Simulation summary

## ZnSnO2 (#74)
PBE+D3(BJ) results
computed Eg (direct): 1.652 eV

## ZnSiPBi (R3m), at 1.5 GPa
PBE results
remark: doubtful: the k-mesh, or the interpolation on it, may be too coarse
total DOS at the Fermi energy: 0.640 states/eV per atom
Fermi velocity averaged over the Fermi surface: 5.248 10⁵ m/s

## NiCu3 (Cmmm)
PBE results
density of states within about 0.2 eV of the Fermi energy: 0.514 states/eV per atom
Fermi velocity averaged over the Fermi surface: 4.826 10⁵ m/s

## Sc2InAl3N6 (#8), (001) biaxial strain, ε = -1.5%
PBEsol results
directionally averaged hole effective mass (harmonic mean): 0.860 m_0
strain energy per atom: 6.573 meV atom⁻¹
average in-plane stress (σxx + σyy)/2 (tensile > 0): -6.869 GPa

## ZrTaAlC (#164), in the TiTaAlC lattice
PBEsol results
density of states within about 0.2 eV of the Fermi energy: 0.350 states/eV per atom

## Ba3ZrTi2O9 (#38), -3% [100] uniaxial strain, lateral dimensions fixed
PBE results
mean NN distance: 2.111 Å
shortest Zr–X distance (X in the first shell): 2.006 Å
largest Zr–ligand distance in the first coordination shell: 2.236 Å

## In2Ga2SSe3 (#160)
LAK results
computed VBM–CBM gap: 1.12 eV

## ordered PdSe0.75S1.25 (#146), (0001) biaxial strain, ε = +1.6%
PBEsol results
density of states within about 0.4 eV of the Fermi energy: 0.579 states/eV per atom
strain energy per atom: 3.305 meV atom⁻¹
average in-plane stress (σxx + σyy)/2 (tensile > 0): 2.026 GPa

## Pb2ZrSnO6 (#25)
r2SCAN results
effective mass of electrons: 0.35 m_0

## In4P2AsSb (#160), (0001) biaxial strain, ε = -0.8%
LAK results
strain energy per atom: 1.581 meV atom⁻¹
average in-plane stress (σxx + σyy)/2 (tensile > 0): -0.941 GPa

## NiAl2 (#139)
PBEsol results
lowest ω_opt(Γ) (< 0 if imaginary): 202.9 cm^-1

## Nb2WTaO8 (Pmmm)
PET-OMat-S (machine-learned potential) results
remark: doubtful: it relaxed to a cell whose proportions differ from the given one's by over 8%; without LO-TO splitting
ω_max(Γ): 702 cm^-1

## YPt2AlP (#129)
SevenNet-0 (machine-learned potential) results
remark: without LO-TO splitting
ω_max(Γ): 310 cm^-1

## ScTaC2 (#74)
PET-OMAD-S (machine-learned potential) results
E_f: -0.74 eV atom⁻¹

## Cu3TeS3Cl (#160), (0001) biaxial strain, ε = +1.6%
r2SCAN results
volume: 20.5 A^3/atom
lab value: unstrained Cu3TeS3Cl (R3m): volume 20.25 Å³/atom (diffraction)

## manganese ditelluride (MnTe2) (#205)
r2SCAN results
remark: doubtful: it includes the strain energy of another functional's geometry
E_f: -0.27 eV atom⁻¹
lab value: formation enthalpy -125 kJ/mol (at 298 K, from electromotive forces at 300–450 K)

## HfZr2SiO8 (#25)
SevenNet-l3i5 (machine-learned potential) results
remark: without LO-TO splitting
ω_max(Γ): 740 cm^-1

## Sc3PO7 (#160)
MACE-MPA-0 (machine-learned potential) results
G_VRH: 34.02 GPa
E_Hill: 92.70 GPa
c11: 137.2 GPa
c12: 91.40 GPa
c13: 94.42 GPa
c33: 188.9 GPa

## hcp palladium, (10-10) biaxial strain, ε = +2%
r2SCAN results
volume: 15.3 A^3/atom
lab value: unstrained Pd (Fm-3m): volume 14.71 Å³/atom (diffraction)

## Ge2Si (#156)
GFN1-xTB (tight binding) results
volume: 23.5 A^3/atom

## BiInSeTe2, sheet
WC results
remark: doubtful
conduction band minimum below the vacuum level: 4.87 eV

## TiNbN2 (#123)
PBEsol results
density of states within about 0.2 eV of the Fermi energy: 0.447 states/eV per atom
Fermi velocity averaged over the Fermi surface: 8.176 10⁵ m/s

## graphite (carbon) (#194), (0001)-plane biaxial strain: +1%, cell clamped out of plane
r2SCAN+rVV10 results
lowest ω_opt(Γ) (< 0 if imaginary): 46.98 cm^-1

## Sn2SiTe4Se2, sheet
r2SCAN results
work function Φ: 5.28 eV